Computed values

Within RPBE, tetragonal TiBaO$_3$ is found to have an average volume per atom of 14.0 Å3/atom. When it is measured, the volume is 12.81 Å³/atom (298 K, diffraction).

Mn4O5 [Cmcm] was studied in PBE (remark: not the ground state), where its average volume per atom equals 10.4 Å3/atom.

zinc-blende GaN [F-43m] was studied in LDA, where its average volume per atom equals 11.2 Å3/atom. When GaN (P63mc) is measured, the volume is 11.52 Å³/atom (diffraction).

Within rev-vdW-DF2, WOSe [#187] is found to have an average volume per atom of 15.7 Å3/atom.

RuTaO$_4$ [#14] (uniaxial [001] strain of +1.2%) was studied in PBEsol, where its average volume per atom equals 10.1 Å3/atom.

Within PBE, SiSe$_2$ [#122] is found to have an average volume per atom of 27.5 Å3/atom. In experiments on SiSe2 (Ibam), the volume is 28.25 Å³/atom (diffraction).

In$_6$SbAs$_5$ [#156] (uniaxial [0001] strain of -2%) was studied in PBEsol, where its average volume per atom equals 28.9 Å3/atom.

GaTaP [#189] (uniaxial [0001] strain of +1%) was studied in PBEsol, where its average volume per atom equals 15.4 Å3/atom.

Within SevenNet-l3i5 (machine-learned potential), GeSi$_5$N$_8$ [#82] (uniaxial [110] strain of +0.75%) is found to have an average volume per atom of 10.1 Å3/atom.

TiZrPb$_2$O$_6$ [#99] was studied in PBEsol, where its average volume per atom equals 13.5 Å3/atom.

Within MACE-MPA-0 (machine-learned potential), Mg3SeTe2 [Imm2] is found to have an average volume per atom of 31.6 Å3/atom.

Within PBEsol, Ti$_2$WSiO$_8$ [#6] is found to have an average volume per atom of 9.9 Å3/atom.